Simulation summary

At the PET-OMat-S (machine-learned potential) level, TaV3P2 (I4mm) shows a second-order elastic constant C44 of 97.34 GPa and a VRH Poisson's ratio of 0.338.
According to HSE06 hybrid DFT, Hf₂SSe₃ (P3̄m1, no. 164) has a calculated minimum direct band gap of 1.365 eV. In the lab, Hf2SSe3 (alloy, P-3m1) shows a band gap of 1.35 eV (300 K, optical absorption edge).
At the r2SCAN meta-GGA level, Pb₂Cd₂SSe₃ (R3m, no. 160) (lattice fixed to that of Sn₂Cd₂SSe₃) shows a calculated band gap of 0.6 eV.
According to SCAN, TaPtAl (F4̄3m, no. 216) (remark: doubtful: it includes the strain energy of another functional's geometry) has a ΔE_f of -1.0 eV per atom.
According to DFT (PBEsol), thortveitite-type scandium digermanate has a ΔE_f of -2.6 eV per atom.
At the DFT (PBEsol) level, LiHfNO (Pmmn, no. 59) shows a lowest zone-center optical phonon frequency (negative if imaginary) of 97.90 cm^-1, an average ε_∞ of 6.216 and a directionally averaged long-wavelength refractive index of 2.493.
At the DFT (PBEsol) level, BaMg₃ (Pmmm, no. 47) shows a cell length a of 3.632 angstrom, a cell length b of 3.716 angstrom, a lattice constant c of 8.770 angstrom, a mass density of 2.950 g/cm3 and an average distance from each atom to its closest neighbor of 3.251 angstrom.
According to PET-OMAD-S (machine-learned potential), Bi₄AsPSe₃S (Cm, no. 8) has a G_Hill of 18.88 GPa, a polycrystalline Young's modulus (Hill) of 48.45 GPa, a highest zone-center phonon frequency of the computed cell of 319.8 cm^-1, an energy relative to the composition-weighted average of Bi₄As₂Se₃S and Bi₄P₂Se₃S in their Cm forms of 3.488 meV atom⁻¹, a VRH Poisson's ratio of 0.283 and a speed of sound (longitudinal, polycrystalline) of 2.830 km/s.
At the PBEsol+DMFT level, TiW2C2 (Immm) shows a highest long-lived on-site d-electron moment in the paramagnetic (PM) phase of 0.078 Bohr magnetons, a largest instantaneous d-shell moment m_inst of 1.541 Bohr magnetons and a quasiparticle mass enhancement factor m*/m_b of 1.035.
According to PET-OMat-S (machine-learned potential), IrNi₂InB (P4/mmm, no. 123) has a cell volume per atom of 13 A^3/atom.
At the optPBE-vdW level, PtNO₂F₆ (Cmmm, no. 65) (at 6 gigapascals) shows a D(E) averaged from about 0.2 eV below to about 0.2 eV above E_F of 0.654 states/eV per atom, a spin polarization near the Fermi level of -64.64 % and a largest local magnetic moment (spin contribution) of 0.436 Bohr magnetons.
At the DFT (PBEsol) level, RbAsCl₃F (P1, no. 1) ((001)-plane biaxial strain: -3%) (remark: doubtful) shows a cell length a of 4.957 angstrom, a cell length b of 5.088 angstrom, a lattice constant c of 8.083 angstrom, a minimum first-shell distance around F of 1.764 angstrom, a longest F–X distance (X = first-shell neighbor) of 1.764 angstrom and a (001) out-of-plane strain of 3.124 %.
According to mBEEF, PbMgSnS₃ (Imm2, no. 44) has a cell volume per atom of 23 A^3/atom.
At the r2SCAN+rVV10 level, ZrTiN₂ (C2/m, no. 12) shows a cell volume per atom of 11 A^3/atom.
At the r2SCAN meta-GGA level, Ti₃VC₄ (Pm3̄m, no. 221) shows a ΔE_f of -0.9 eV per atom.
According to GW (G₀W₀@r2SCAN), CaAlGaTe4 (Ama2) has a calculated band gap of 1.8 eV.